Simulation summary

rhombohedral CdHgPCl [R3m] by PET-MAD-S 1.6+D3(BJ) (machine-learned potential) (remark: without LO-TO splitting) → highest optical phonon frequency at Γ 291 1/cm
rhombohedral AgHf2N3 [R-3m] by PET-OMAD-S (machine-learned potential) (remark: without LO-TO splitting) → highest optical phonon frequency at Γ 689 1/cm
orthorhombic ZrTiSn2 [Pmn2_1] by DFT (PBEsol) (remark: without LO-TO splitting) → highest optical phonon frequency at Γ 247 1/cm
rhombohedral In3Al2P5 [R3m] by PET-MAD-S 1.6 (machine-learned potential) (remark: without LO-TO splitting) → highest optical phonon frequency at Γ 447 1/cm
NiAs2 [C2/c] by DFT (PBEsol) (remark: without LO-TO splitting) → highest optical phonon frequency at Γ 323 1/cm
monoclinic WMoSi4 [C2/m] by PET-OMAD-S (machine-learned potential) (remark: without LO-TO splitting) → highest optical phonon frequency at Γ 429 1/cm
rhombohedral ZnSiN2 [R3m] by PET-MAD-S 1.6+D3(BJ) (machine-learned potential) (remark: without LO-TO splitting) → highest optical phonon frequency at Γ 1024 1/cm
graphite (C) [P6_3/mmc] by DFT-LDA (remark: without LO-TO splitting) → highest optical phonon frequency at Γ 1617 1/cm; vs experiment: highest zone-centre phonon 1338 cm⁻¹ (polycrystal, UV Raman)